First-principles data

the barium iron molybdenum oxide Ba3Fe4MoO12 [P1] was studied in r2SCAN+U, where its volume equals 17 Å³ per atom.

As measured, AlLiO2 (P41212) has a volume of 10.43 Å³/atom (345 K, diffraction). Within r2SCAN+D4, α-AlLiO2 is found to have a volume of 8 Å³ per atom.